First-principles data

We ran MACE-MPA-0 (machine-learned potential) on ZnRuAs in P-62m, hexagonal (remark: without LO-TO splitting) and found that its maximum zone-center phonon frequency (no LO-TO splitting) is 261 cm-1.

When In2GaP2As in C2, monoclinic is calculated with r2SCAN+D3(BJ)-ATM (remark: doubtful: it includes the strain energy of another functional's geometry), the excess enthalpy over a mechanical mixture of C222 Ga3P2As and C222 In3P2As is 13.25 meV per atom.

We ran r²SCAN on Ag3PS4 in P-43m, cubic (+1% equibiaxial strain in (111)) and found that its calculated energy gap is 0.37 eV. Experimentally, unstrained Ag3PS4 (Pmn21) has a band gap of 2.43 eV (powder, diffuse reflectance).

We ran BEEF-vdW on HfRhAu2 in P4/mmm and found that its single-crystal elastic constant C13 is 141.5 GPa, its single-crystal elastic constant C33 is 196.3 GPa, its single-crystal elastic constant C44 is 61.08 GPa, its Poisson's ratio from the Hill-averaged bulk and shear moduli is 0.380, its polycrystalline P-wave velocity is 3.693 km/s and its isotropic aggregate V_S is 1.626 km/s.

We ran HSE06 on ScGa2Zr3N6 in C2/m, monoclinic and found that its heat of formation is -1.16 eV atom⁻¹.

When SnCdSe2 in P63mc, hexagonal (cell parameters taken from SnZnSe2) is calculated with HSE06, the calculated minimum direct band gap is 1.823 eV.

We ran HSE06 on B4PNSb2 in R3m, rhombohedral and found that its softest optical mode frequency at q = 0 (negative if unstable) is -197.5 cm-1.

We ran GGA-PBEsol on Rb3NbO4 in I4/mmm, tetragonal (remark: doubtful: the gap is so narrow that the bands may be crossed or inverted) and found that its calculated energy gap is 0.10 eV.

We ran HSE06 on Mg2NbO3 in C2/m, monoclinic and found that its volume per atom is 9.9 Å^3/atom.

When Y2Cu2Sn in Cmmm is calculated with PET-OMat-S (machine-learned potential) (remark: without LO-TO splitting), the maximum zone-center phonon frequency (no LO-TO splitting) is 192 cm-1.

We ran MS0 on ordered Ta0.5Nb0.5N in P-6, hexagonal and found that its DOS within ~0.4 eV of E_F is 0.152 states/eV per atom.

We ran RPA@r2SCAN on Ti2GaB3 in Imm2 (remark: doubtful: the cell and its end members may not have kept one structure) and found that its excess enthalpy over a mechanical mixture of P6/mmm TiB2 and P6/mmm TiGa2 is 325.5 meV per atom.